First-principles data

NbMnRuIr (F-43m), (111) biaxial strain, ε = +0.5% by DFT (PBEsol) => density of states within about 0.2 eV of the Fermi level 0.395 states/eV per atom, mean Fermi velocity 4.135 10⁵ m/s, spin polarisation near the Fermi level 29.84 %, largest spin moment on one atom 3.699 μB, energy relative to the unstrained cell 1.033 meV/atom, mean in-plane stress, positive in tension 2.275 GPa
MgNi2AuN (P4/mmm) by SG4 => density of states within about 0.2 eV of the Fermi level 0.712 states/eV per atom, shear modulus (Hill average) 60.92 GPa, Young's modulus (Hill average) 163.5 GPa, elastic constant C11 284.7 GPa, elastic constant C12 182.7 GPa, elastic constant C13 94.80 GPa
AgLaZnIn2 (I-4m2) by DFT (PBEsol) => density of states within about 0.2 eV of the Fermi level 0.424 states/eV per atom, Drude plasma energy (mean over directions) 5.036 eV, Drude plasma energy (in the basal plane) 4.789 eV, Drude plasma energy (along c) 5.496 eV, resistivity times mean free path, ρλ (mean over directions) 15.32 10⁻¹⁶ Ω m², resistivity times mean free path, ρλ (in the basal plane) 16.89 10⁻¹⁶ Ω m²
Ag2Ga2S3Te (P3m1), in the unit cell of In2Ga2S3Te by LAK => density of states within about 0.2 eV of the Fermi level 0.402 states/eV per atom
Co2Al2Ge (P-3m1) by DFT (LDA) => density of states within about 0.2 eV of the Fermi level 0.626 states/eV per atom
Pd2AuIn4 (C2/m) by HISS => density of states within about 0.2 eV of the Fermi level 0.332 states/eV per atom
SrYGa2 (Amm2), on the lattice of SrCaGa2 by DFT (PBEsol) => density of states within about 0.2 eV of the Fermi level 0.778 states/eV per atom, mean Fermi velocity 3.161 10⁵ m/s, Drude plasma energy (mean over directions) 2.979 eV, resistivity times mean free path, ρλ (mean over directions) 20.70 10⁻¹⁶ Ω m²
BaLaCu4 (P6/mmm), in the unit cell of BaLaZn4 by hybrid DFT (HSE06) => density of states within about 0.2 eV of the Fermi level 0.590 states/eV per atom
In3AlTe6 (R3) by PBEsol+D3 => density of states within about 0.2 eV of the Fermi level 0.100 states/eV per atom
Pd2P (Fm-3m) by DFT (r2SCAN) => density of states within about 0.2 eV of the Fermi level 0.638 states/eV per atom, mean Fermi velocity 6.165 10⁵ m/s, Drude plasma energy (mean over directions) 6.779 eV, resistivity times mean free path, ρλ (mean over directions) 7.221 10⁻¹⁶ Ω m²
NdOs2Al2B (P4/mmm) by DFT (PBEsol) (remark: doubtful) => density of states within about 0.2 eV of the Fermi level 1.589 states/eV per atom, largest spin moment on one atom 3.156 μB
ScZnIn (F-43m) by WC => density of states within about 0.2 eV of the Fermi level 0.238 states/eV per atom, mean Fermi velocity 3.880 10⁵ m/s
Zr3N2 (R-3m), uniaxially strained by +1.2% along [1-100] by r2SCAN+SOC => density of states within about 0.2 eV of the Fermi level 0.423 states/eV per atom
TiTaWGa (F-43m) by DFT (r2SCAN) (remark: doubtful: the average over energy may be far from the value at the Fermi level itself, and can even change the other way) => density of states within about 0.2 eV of the Fermi level 0.358 states/eV per atom
Li3Tl (Fm-3m) by WC => density of states within about 0.2 eV of the Fermi level 0.390 states/eV per atom, mean Fermi velocity 8.476 10⁵ m/s
Heusler NbCo2Al by BEEF-vdW => density of states within about 0.2 eV of the Fermi level 0.268 states/eV per atom, mean Fermi velocity 3.599 10⁵ m/s, spin polarisation near the Fermi level 94.60 %, largest spin moment on one atom 1.044 μB; vs experiment: ordered moment = 0.67 μB (for Co)
W2Ru (P4/mmm) by DFT (LDA) => density of states within about 0.2 eV of the Fermi level 1.167 states/eV per atom
ScPdSi (P63/mmc), on the lattice of LaPdSi by LAK => density of states within about 0.2 eV of the Fermi level 0.784 states/eV per atom
Y2Ir2In (Immm), +3% biaxial strain in (100), no Poisson relaxation by hybrid DFT (HSE06) => density of states within about 0.2 eV of the Fermi level 0.467 states/eV per atom, energy relative to the unstrained cell 28.95 meV/atom, mean in-plane stress, positive in tension 6.762 GPa
ScTi5 (P-62m), in the unit cell of ScHf5 by vdW-DF => density of states within about 0.2 eV of the Fermi level 1.601 states/eV per atom
In3NAsSb (P3m1) by MS2 => density of states within about 0.2 eV of the Fermi level 0.167 states/eV per atom
Ir5Cu (P4/mmm) by DFT (LDA) => density of states within about 0.2 eV of the Fermi level 0.893 states/eV per atom
Ir2CuTa (Fm-3m) by hybrid DFT (HSE06) => density of states within about 0.2 eV of the Fermi level 0.106 states/eV per atom, shear modulus (Hill average) 103.7 GPa, Young's modulus (Hill average) 277.8 GPa, elastic constant C11 348.1 GPa, elastic constant C12 256.7 GPa, elastic constant C44 177.9 GPa
RuCu5 (Cmmm) by DFT (r2SCAN) => density of states within about 0.2 eV of the Fermi level 0.779 states/eV per atom